β-USi2 (P6/mmm) by PBE -> volume 18.0 Å³ per atom; vs observed: volume 20.08 Å³/atom (diffraction)
HfO2: monoclinic HfO2 with 2 Ta added, and 2 Hf and 1 O removed, in charge state +2, structure b38d76 by PBEsol -> energy from the start 0.27 eV